## Pt4Ni3PdSi4 [I-42m]
PBEsol results
B0: 229 GPa

## rhombohedral B2HfO6Sr [R-3c, rhombohedral]
AM05 results
average electron effective mass: 1.42 m0

## tetragonal La2N2Zn [I4/mmm, tetragonal], on the lattice of MgLa2N2
SOGGA results
DOS near EF (about ±0.2 eV): 0.299 states/eV per atom

## RbNa2CuO2 [I4/mmm]
PET-MAD-S 1.6+D3(BJ) (machine-learned potential) results
V/N: 16.5 Å3/atom

## orthorhombic CaCdO2 [Pnma, orthorhombic]
LDA results
orientationally averaged effective hole mass (harmonic average): 1.384 m0

## Ti2NiAu [P4mm]
SevenNet-0 (machine-learned potential) results
B0: 143 GPa

## TlMgYCl6 [P312]
PBEsol results
computed bandgap: 4.30 eV

## NiPt [Pm-3m], on the lattice of NiAl
HISS results
net magnetic moment μ: 0.68 Bohr magnetons per atom
experiment: unstrained Ni0.5Pt0.5 (alloy, Fm-3m): saturation moment per atom = 0.22 μB (average moment per atom)

## orthorhombic Mg3S2Te [Cmc21, orthorhombic]
TPSS results
average electron effective mass: 0.23 m0

## hexagonal AlC2W2Zr [P63/mmc, hexagonal], on the lattice of ZrTa2AlC2
r2SCAN results
remark: doubtful
electrical resistivity at 300 K: 123.7 μΩ cm

## tetragonal Bi2MgNa2Sr [P-4m2, tetragonal]
MACE-MPA-0 (machine-learned potential) results
V/N: 34.4 Å3/atom

## hexagonal AuRbTe [P63/mmc, hexagonal]
HSE12s results
V/N: 33.9 Å3/atom
experiment: volume = 32.81 Å³/atom (diffraction)